First-principles data

AgIn2AsTe2 in I-4m2 by HSE06 hybrid DFT → theoretical bandgap energy 0.49 eV
ilmenite-type CdGeO₃ by HSE06 hybrid DFT → theoretical bandgap energy 3.36 eV
BiScTeO₆ in P3̄1c, No. 163 by r²SCAN+rVV10 → theoretical bandgap energy 2.62 eV
AgFe(SeO₃)₂ in Pna2₁, No. 33 by r²SCAN+U → theoretical bandgap energy 2.07 eV
BaSr2(PO4)2 in R-3m by HSE06 hybrid DFT → theoretical bandgap energy 7.33 eV
lanthanum zirconium oxide (La₂Zr₃O₉) in C2/m, No. 12 by HSE06 hybrid DFT → theoretical bandgap energy 4.86 eV
Cd4ZnTe5 in R3m by HSE06 hybrid DFT → theoretical bandgap energy 1.51 eV; vs measured: Cd4ZnTe5 (alloy, F-43m): band gap = 1.57 eV (300 K, optical transmission cut-on)
BaSrMgSi₂O₇ in P2₁, No. 4 by HSE06 hybrid DFT → theoretical bandgap energy 6.30 eV
BiGeTe₃ in P3̄1m, No. 162 by HSE06 hybrid DFT → theoretical bandgap energy 0.75 eV
pyrite-type ZnSe₂ by DD-RSH-CAM with spin-orbit coupling → theoretical bandgap energy 1.80 eV
magnesium nickel palladium oxide (Mg₂₄Ni₇PdO₃₂) in Pm3̄m, No. 221 by r²SCAN+U → theoretical bandgap energy 1.73 eV
GeS in Cmcm, No. 63 by r²SCAN+D4 → theoretical bandgap energy 0.07 eV; vs measured: GeS (phase not stated): band gap = 1.65 eV (indirect, bulk)
nickel zinc phosphide (Ni₂ZnP) in Pnma, No. 62 by r2SCAN meta-GGA → theoretical bandgap energy 0.00 eV
Mg₆CdHf(BO₃)₆ in R3̄, No. 148 by HSE06 hybrid DFT → theoretical bandgap energy 5.49 eV
NaLi₂PS₄ in I4̄2m, No. 121 by r2SCAN meta-GGA → theoretical bandgap energy 2.85 eV
CaC₂O₂N₂ in R3c, No. 161 by HSE06 hybrid DFT → theoretical bandgap energy 5.12 eV
cesium calcium chloride (Cs₂CaCl₄) in I4/mmm, No. 139 by HSE06 hybrid DFT → theoretical bandgap energy 6.42 eV
silver zinc gallium sulfide (AgZnGaS₃) in Cm, No. 8 by r2SCAN meta-GGA → theoretical bandgap energy 1.25 eV
BaNb3O7N in Cm by HSE06 hybrid DFT → theoretical bandgap energy 2.68 eV
V₆₄Si₃₁C₃₂Sb in P6̄m2, No. 187 by DFT (PBEsol) → theoretical bandgap energy 0.00 eV
CaTaO2N in Pmc21 by HSE06 hybrid DFT → theoretical bandgap energy 2.75 eV; vs measured: CaTaO2N (perovskite, Pnma): optical gap = 2.4 eV (powder, 298 K, diffuse reflectance onset)
NaScP₂S₆ in Fdd2, No. 43 by HSE06 hybrid DFT → theoretical bandgap energy 3.76 eV
gadolinium gallium oxide (Gd₃GaO) in Pnma, No. 62 by HSE06 hybrid DFT → theoretical bandgap energy 0.00 eV
ZnC6O3NH14Cl in P-1 by HSE06 hybrid DFT → theoretical bandgap energy 6.54 eV
intermetallic Fe₂Co₂Al₇ in I4/mmm, No. 139 by r2SCAN meta-GGA → theoretical bandgap energy 0.00 eV
NaSbI₄ in C2/m, No. 12 by G0W0 with spin-orbit coupling → theoretical bandgap energy 2.32 eV
LiHgAsO₄ in I4̄, No. 82 by HSE06 hybrid DFT → theoretical bandgap energy 3.35 eV
lithium neodymium ruthenium oxide (LiNd₂RuO₆) in P2₁/c, No. 14 by HSE06 hybrid DFT (remark: 4f levels left out) → theoretical bandgap energy 2.55 eV
strontium cadmium phosphide (SrCd₂P₂) in P3̄m1, No. 164 by HSE06 hybrid DFT → theoretical bandgap energy 1.54 eV; vs measured: band gap = 1.29 eV (a direct gap, at 298 K, by photoluminescence, on a powder)
MnGe₁₅Te₈Se₈ in P1, No. 1 by r2SCAN meta-GGA → theoretical bandgap energy 0.74 eV
ordered CdTe₀.₂₅S₀.₇₅ in I4̄2m, No. 121 by HSE06 hybrid DFT → theoretical bandgap energy 1.79 eV
Ni2Mn3O8 in C2/m by HSE06 hybrid DFT → theoretical bandgap energy 3.00 eV